Calculated properties

Nb2MnIr2NiAl2 [P-4m2] was studied in PET-OMat-S (machine-learned potential), where its lowest optical phonon at the zone centre (negative if imaginary) equals 65.20 cm⁻¹. Within WC, rock-salt LaN (under an applied pressure of 9 GPa) is found to have a theoretical band gap of 0.00 eV. Within PBEsol, Pt10SnPb [Pmmm] is found to have a bulk modulus of 234 GPa. Within r²SCAN, Hf8Ru3Zn [P4/mmm] (remark: without LO-TO splitting) is found to have a highest zone-center phonon frequency of 186 cm-1. BaCu2TiS4 [I222] (under an applied pressure of 4.5 GPa) was studied in r²SCAN, where its theoretical band gap equals 0.60 eV. Within PET-OMat-S (machine-learned potential), Ta4Ru2NiAl9 [P4mm] (remark: without LO-TO splitting) is found to have a highest zone-center phonon frequency of 372 cm-1. Within r²SCAN, Al4P2AsSb [P3m1] is found to have a hole mass (harmonic mean over directions) of 0.291 m_e, a shear modulus (Hill average) of 42.68 GPa, a Young's modulus (Hill average) of 107.7 GPa, an elastic constant C11 of 137.6 GPa and an elastic constant C12 of 48.98 GPa. Within r²SCAN, Ni4In3Sn3Sb2 [R3m] is found to have a volume of 20.0 Å³/atom. Within r²SCAN+SOC, Au3AgIn3Sb2 [C2221] is found to have a density of states within about 0.4 eV of the Fermi level of 0.328 states/eV per atom. As measured, unstrained Mg3BN3 (P63/mmc) has a volume of 12.46 Å³/atom (diffraction). Within HSE06, Mg3BN3 [P4/mmm] (+1% uniaxial strain along [001]) is found to have a volume of 10.7 Å³/atom. Ni3Ag [Pmm2] was studied in HSE06 (remark: doubtful), where its volume equals 13.3 Å³/atom. Within PBEsol+DMFT, Mn6NiAs2 [P-62m] is found to have a largest lasting moment of a d shell in the paramagnet of 3.045 μB and a largest instantaneous moment of a d shell of 3.318 μB. Ca2RuBiO6 [C2/m] was studied in HSE12, where its theoretical band gap equals 1.14 eV. Within r²SCAN, HgCoC4N4Se4 [I-4] (remark: doubtful: it relaxed to a cell whose proportions differ from the given one's by over 8%) is found to have a theoretical band gap of 1.82 eV. PbSi2Ge3 [F222] was studied in HSE06, where its theoretical band gap equals 0.36 eV. Cu3FeS4 [I-42m] was studied in HISS, where its largest spin moment on one atom equals 3.663 μB. When TiO (Fm-3m) is measured, the formation enthalpy is -519.7 kJ/mol (cubic, 298 K). Within RPA@r²SCAN, TiO [Fm-3m] is found to have a formation energy of -2.48 eV/atom. Co3RuAl2 [Cm] (in the Co3NiAl2 lattice) was studied in HISS (remark: doubtful: the cell isn't fully relaxed), where its density of states within about 0.2 eV of the Fermi level equals 0.129 states/eV per atom, its spin polarisation near the Fermi level equals 99.90 % and its largest spin moment on one atom equals 1.758 μB. Within PBEsol, Pb [I4/mmm] is found to have an elastic constant C44 of 15.94 GPa. Within r²SCAN, Ta2Ir2Zn [P4/mbm] is found to have a density of states within about 0.2 eV of the Fermi level of 0.484 states/eV per atom. Within AM05, NbMoAgAl5 [Pmm2] (remark: doubtful: it includes the strain energy of another functional's geometry) is found to have a formation energy of -0.27 eV/atom. Within TASK, Ti2MoGe6 [C222] is found to have a density of states within about 0.2 eV of the Fermi level of 0.286 states/eV per atom. Within PBEsol, Hf4Ru3Co [Pmmm] (+1% biaxial strain in the (001) plane, other dimensions held) is found to have a net magnetic moment of 0.08 μB/atom. B1 YSe was studied in PBEsol, where its density of states within about 0.2 eV of the Fermi level equals 0.492 states/eV per atom and its mean Fermi velocity equals 8.498 10⁵ m/s.